[r2SCAN] NbMo3Mn8 in P3m1: main component Vzz of the EFG tensor at Nb = 4.09 ×10²¹ V/m², (Vxx − Vyy)/Vzz at the Nb site = 0.75, Nb quadrupolar coupling magnitude = 31.7 MHz, frequency of the uppermost Nb NQR line = 5.03 MHz
[r2SCAN] LiMgSn2Sr in #119: main component Vzz of the EFG tensor at Li = -0.08 ×10²¹ V/m², (Vxx − Vyy)/Vzz at the Li site = 0.00, Li quadrupolar coupling magnitude = 0.080 MHz, frequency of the uppermost Li NQR line = 0.040 MHz, main component Vzz of the EFG tensor at Sr = 2.28 ×10²¹ V/m², (Vxx − Vyy)/Vzz at the Sr site = 0.00
[r2SCAN] D022 titanium trialuminide: main component Vzz of the EFG tensor at Ti = -2.47 ×10²¹ V/m², (Vxx − Vyy)/Vzz at the Ti site = 0.00, Ti quadrupolar coupling magnitude = 14.7 MHz, frequency of the uppermost Ti NQR line = 3.16 MHz [lab value: quadrupole coupling = 14.39 MHz (for Ti, for ⁴⁹Ti, at room temperature, by nuclear magnetic resonance)]
[r²SCAN+rVV10] IrNSbSr2 in #123: main component Vzz of the EFG tensor at Sr = 3.04 ×10²¹ V/m², (Vxx − Vyy)/Vzz at the Sr site = 0.90, Sr quadrupolar coupling magnitude = 22.4 MHz, frequency of the uppermost Sr NQR line = 3.48 MHz, main component Vzz of the EFG tensor at Sb = 36.8 ×10²¹ V/m², (Vxx − Vyy)/Vzz at the Sb site = 0.00
[r2SCAN] BiP3Se2Y6 in #12: main component Vzz of the EFG tensor at Bi = 2.60 ×10²¹ V/m², (Vxx − Vyy)/Vzz at the Bi site = 0.78, Bi quadrupolar coupling magnitude = 26.5 MHz, frequency of the uppermost Bi NQR line = 4.19 MHz, main component Vzz of the EFG tensor at Se = -1.86 ×10²¹ V/m², (Vxx − Vyy)/Vzz at the Se site = 0.92
[r2SCAN] Y2RuPtC in P4/mmm: main component Vzz of the EFG tensor at Y = -13.6 ×10²¹ V/m², (Vxx − Vyy)/Vzz at the Y site = 0.49, main component Vzz of the EFG tensor at Ru = -33.0 ×10²¹ V/m², (Vxx − Vyy)/Vzz at the Ru site = 0.00, Ru quadrupolar coupling magnitude = 367 MHz, frequency of the uppermost Ru NQR line = 110 MHz
[r²SCAN+rVV10] C19H16BrNO in #4: main component Vzz of the EFG tensor at O = -17.6 ×10²¹ V/m², (Vxx − Vyy)/Vzz at the O site = 0.20, O quadrupolar coupling magnitude = 10.9 MHz, frequency of the uppermost O NQR line = 3.24 MHz, main component Vzz of the EFG tensor at N = -5.14 ×10²¹ V/m², (Vxx − Vyy)/Vzz at the N site = 0.17
[r²SCAN+rVV10] AsBrCa4S2 in #139: main component Vzz of the EFG tensor at As = -4.41 ×10²¹ V/m², (Vxx − Vyy)/Vzz at the As site = 0.00, As quadrupolar coupling magnitude = 33.1 MHz, frequency of the uppermost As NQR line = 16.6 MHz, main component Vzz of the EFG tensor at S = 0.44 ×10²¹ V/m², (Vxx − Vyy)/Vzz at the S site = 0.00
[r2SCAN] InIrSr in #12: main component Vzz of the EFG tensor at Sr = 5.28 ×10²¹ V/m², (Vxx − Vyy)/Vzz at the Sr site = 0.71, Sr quadrupolar coupling magnitude = 39.0 MHz, frequency of the uppermost Sr NQR line = 6.22 MHz, main component Vzz of the EFG tensor at In = 8.52 ×10²¹ V/m², (Vxx − Vyy)/Vzz at the In site = 0.32
[r2SCAN] Mg4OP2 in #139: main component Vzz of the EFG tensor at P = -0.93 ×10²¹ V/m², (Vxx − Vyy)/Vzz at the P site = 0.00, main component Vzz of the EFG tensor at O = 1.18 ×10²¹ V/m², (Vxx − Vyy)/Vzz at the O site = 0.00, O quadrupolar coupling magnitude = 0.732 MHz, frequency of the uppermost O NQR line = 0.220 MHz
[r2SCAN] AuInMgRh in #99: main component Vzz of the EFG tensor at In = -1.54 ×10²¹ V/m², (Vxx − Vyy)/Vzz at the In site = 0.00, In quadrupolar coupling magnitude = 28.7 MHz, frequency of the uppermost In NQR line = 4.78 MHz
[r2SCAN] FPuS in #129: main component Vzz of the EFG tensor at S = -2.24 ×10²¹ V/m², (Vxx − Vyy)/Vzz at the S site = 0.00, S quadrupolar coupling magnitude = 3.75 MHz, frequency of the uppermost S NQR line = 1.88 MHz, main component Vzz of the EFG tensor at F = 1.84 ×10²¹ V/m², (Vxx − Vyy)/Vzz at the F site = 0.00